Simulation summary

Crystal; Space group; Case; Theory; Volume [Å³/atom]; expt.
Ga4NbPd4Zr3; Cm, #8; -; DFT-r2SCAN; 16.6; -
V6WMo; Amm2; -; DFT-PBEsol; 13.6; -
Se; R-3, #148; -; DFT (LDA); 23.5; volume = 27.51 Å³/atom (diffraction)
ZrRu3C; Pm-3m; -; DFT-r2SCAN; 13.5; -
HfSeTe; P3m1, #156; -; r²SCAN+D3(BJ); 28.0; -
NiAs-type TiSe; P63/mmc; -2% biaxial strain in the (11-20) plane; HISS; 16.3; unstrained TiSe (P63/mmc): volume = 17.06 Å³/atom (diffraction)
ordered Mg0.75Zn0.25O; Cmmm, #65; -; rigid-ion Morse (force field); 9.4; -
BK3O3; P63/m, #176; -; DFT-PBEsol; 23.1; -
alpha-HgS; -; -0.8% biaxial strain in the (11-20) plane; rVV10; 24.8; unstrained HgS (P3221): volume = 23.55 Å³/atom (diffraction)
Pd5Zr; Cmmm, #65; -; DFT-PBEsol; 15.3; -
Cs2K2Mg4SbAs3; I4mm; -; DFT-PBEsol; 30.0; -
beta-N4Si3; P63/m, #176; +1.5% biaxial strain in the (0001) plane; DFT-r2SCAN; 10.7; unstrained N4Si3 (P63/m): volume = 10.39 Å³/atom (200 K, diffraction)
Ge8PbSi3; P3m1, #156; -; BEEF-vdW; 24.6; -
MgSe4TeZn4; Cm, #8; -; r²SCANh+SOC; 24.5; -
CdLiN; R3m, #160; -; DFT-r2SCAN; 14.5; -
MnP-type SV; -; -1% biaxial strain in the (001) plane; CHGNet 0.3.0 (machine-learned potential); 13.4; unstrained SV (Pnma): volume = 14.11 Å³/atom (diffraction)
Pd3Zn; Pmmm, #47; -; DFT-PBEsol; 14.2; -
CuHfIn; P63mc, #186; -; WC; 18.1; -
AlIrMgRu; F-43m, #216; -; PET-OMat-S (machine-learned potential); 14.3; -
Al3GaPSb3; Pm, #6; -; PET-OMAD-S (machine-learned potential); 26.5; -
N3NbVZr; P6322, #182; -; rSCAN; 10.8; -
CdPd5; P2/m, #10; -; OFR2; 15.2; -
O2Si; P6322, #182; -; MACE-MPA-0+D3(BJ) (machine-learned potential); 15.7; O2Si (P3121): volume = 12.58 Å³/atom (diffraction)
CGe4Si5; I-4m2, #119; at 3 GPa; MACE-MPA-0 (machine-learned potential); 18.5; -
BPt; P-3m1, #164; -; DFT-PBEsol; 11.4; BPt (P63/mmc): volume = 9.91 Å³/atom (diffraction)
Cd4MgS4Se; R3m, #160; +1.6% biaxial strain in the (11-20) plane; r²SCAN+D3(BJ); 25.5; -
CsCl-type AlPd; -; -; PET-OMAD-S (machine-learned potential); 14.1; -
O8PbSiSn2; C2/m, #12; -; DFT-r2SCAN; 11.3; -
Mg2CdZnTeSe3; Pmm2; -; DFT-HSE06; 27.7; -
Cd3MgTe4; P-4m2; -; DFT-PBEsol; 34.0; -
Al2CNSc6; Fm-3m, #225; +1.2% uniaxial strain along [111]; PET-OMAD-S (machine-learned potential); 17.4; -
Ag2AsBiO6; C2, #5; -; r²SCAN+SOC; 13.7; -